DFT results

With r2SCAN meta-GGA, we obtain for LaAsO$_3$ (space group R3m) (remark: without LO-TO splitting) an ω$_{max}$(Γ) of 740 cm⁻¹.
With r2SCAN meta-GGA, we obtain for MgSb$_2$C$_2$ (space group P-3m1) an E$_{form}$ of 0.55 eV/atom.
Calculations on ordered In$_{1.5}$Ga$_{0.5}$NAs (space group Cmm2) with DFT (PBEsol) yield an a of 7.458 Å, a unit-cell parameter b of 7.766 Å, a lattice parameter c of 5.473 Å, a D$_{calc}$ of 6.204 g/cm³ and a mean nearest-neighbor separation of 2.203 Å.
With r2SCAN meta-GGA, we obtain for CaLaSi$_4$ (space group I-4m2) a room-temperature resistivity of 28.2 micro-ohm cm.
Calculations on Ni6InSb (space group P-6m2) with PET-OMat-S (machine-learned potential) (remark: without LO-TO splitting) yield an ω$_{max}$(Γ) of 261 cm⁻¹.
Calculations on Zr6Al2GaC3 (space group C2/m) (-1% biaxial strain in the (001) plane) with PET-OMAD-S (machine-learned potential) yield a minimum optical phonon frequency ω$_{min}$ at the Γ point (imaginary modes negative) of 94.12 cm⁻¹.
With HSE06 hybrid DFT, we obtain for Zn$_5$Mg$_2$S$_7$ (space group R3m) a theoretical energy band gap of 3.43 eV.
With DFT (PBEsol), we obtain for Al$_5$PtCd (space group P4/mmm) a minimum optical phonon frequency ω$_{min}$ at the Γ point (imaginary modes negative) of 63.52 cm⁻¹.
With PET-OMat-S (machine-learned potential), we obtain for In4AlAs4Sb (space group R3m) a modulus of rigidity (Hill average) of 23.77 GPa, a VRH Young's modulus of 60.99 GPa, an elastic tensor component C$_{11}$ of 80.85 GPa, an elastic tensor component C$_{12}$ of 29.98 GPa, an elastic tensor component C$_{13}$ of 26.68 GPa and an elastic tensor component C$_{33}$ of 93.08 GPa.
Calculations on Sr6In2GaSi3 (space group C2) with r2SCAN meta-GGA yield a D$_{calc}$ of 4.033 g/cm³, a mean nearest-neighbor separation of 2.994 Å, an a of 9.957 Å, a unit-cell parameter b of 11.94 Å, a lattice parameter c of 6.481 Å and a conventional-cell β of 103.6 degrees.
Calculations on BaSi2 (space group P6/mmm) (+1% uniaxial strain along [11-20], other dimensions held) with BEEF-vdW (remark: without LO-TO splitting) yield an ω$_{max}$(Γ) of 402 cm⁻¹. Measurements on BaSi2 (orthorhombic, Pnma) find a highest zone-centre phonon of 486 cm⁻¹ (film, Raman microscopy).
Calculations on Ta2MoVC4 (space group Pmm2) with optB88-vdW yield a N(E) within ~0.2 eV of E$_F$ of 0.767 states/eV per atom.